DFT results

According to r2SCAN, cubic Laves phase YIr2 has a bulk modulus of 214 GPa.
According to PBE, the hafnium zirconium oxide Hf2ZrO6 in P42/mnm, #136 has a volume of 12.9 Å³ per atom.
According to r2SCAN, Ir2HfSi in Cmcm has a net moment of 0.00 μB per atom.
According to r2SCAN+U, the cobalt platinum scandium oxide CoPt2ScO6 in Imma, #74 has a density of 9.13 g/cm³ and an energy above competing phases of 86 meV/atom.
At the rev-vdW-DF2 level, the zirconium silver hydride Zr2AgH2 in I4/mmm, #139 shows a volume of 13.4 Å³ per atom.
At the r2SCAN+rVV10 level, MgAsBr2 in P-3m1, #164 shows an energy of formation of -1.26 eV per atom.
According to HSE06, YZnInS4 in Imma has a theoretical least direct gap of 1.62 eV.
In the lab, Sr2Cu3O4Cl2 (I4/mmm) shows an ordered moment of 0.8 μB (single crystal, for Cu, 10 K, neutron diffraction). According to r2SCAN, Sr2Cu3O4Cl2 in I4/mmm, #139 (remark: the magnetic order is undecided) has a largest atomic moment of 0.66 μB and a magnetisation of 0.06 T.
According to r2SCAN+rVV10, the lead sulfide PbS in R3, #146 has a net moment of 0.00 μB per atom.
At the PBE level, filled skutterudite ThFe4P12 shows a density of 5.77 g/cm³, an energy above competing phases of -63 meV/atom and a cohesive energy of 4.67 eV/atom.
According to r2SCAN, the copper oxide Cu4O3 in I41/amd, #141 has a net moment of 0.00 μB per atom.
At the r2SCAN level, the lutetium magnesium tantalum nitride LuMg2TaN4 in C2, #5 shows an energy of formation of -1.45 eV per atom.
At the r2SCAN level, the barium titanium sulfide BaTiS3 in P63mc, #186 shows a density of 3.99 g/cm³, an energy above competing phases of 8 meV/atom and a cohesive energy of 5.06 eV/atom.
According to r2SCAN, the Zr-Mo-Pd compound ZrMoPd6 in I41/amd, #141 has a volume of 15.4 Å³ per atom.
According to r2SCAN+rVV10, Cu2TaNbSe4 in P3m1 has a net moment of 0.00 μB per atom.
At the r2SCAN+rVV10 level, CdMnS2 in R3m shows an energy of formation of -0.92 eV per atom.
In experiments on CsCrCl3 (P63mc), the volume is 28.38 Å³/atom (diffraction). According to PBE, the cesium chromium chloride CsCrCl3 in C2/c, #15 has a volume of 30.1 Å³ per atom.
At the PBE level, the Ti-Ta-Al compound Ti3TaAl4 in I4/mmm, #139 shows a bulk modulus of 126 GPa.
According to HSE06, the cesium sodium gallium fluoride Cs2NaGaF6 in R-3m, #166 has a theoretical band gap of 8.62 eV.
According to r2SCAN+rVV10, the cesium indium iodide CsInI2 in P4/mmm, #123 has a net moment of 0.00 μB per atom.
According to r2SCAN, the lithium manganese chloride Li2MnCl4 in C2/m, #12 has a largest atomic moment of 4.42 μB, a magnetisation of 0.00 T and a lead of parallel spins over the best other order of -4 meV per magnetic atom.
At the PBE level, Ta5PtB2 in I4/mcm shows a volume of 14.7 Å³ per atom.
At the r2SCAN level, the hafnium titanium silicide Hf3Ti2Si3 in P63/mcm, #193 shows an energy of formation of -0.87 eV per atom.
At the r2SCAN level, RbNaV2O6 in P-1 shows a density of 2.85 g/cm³ and a cohesive energy of 5.31 eV/atom.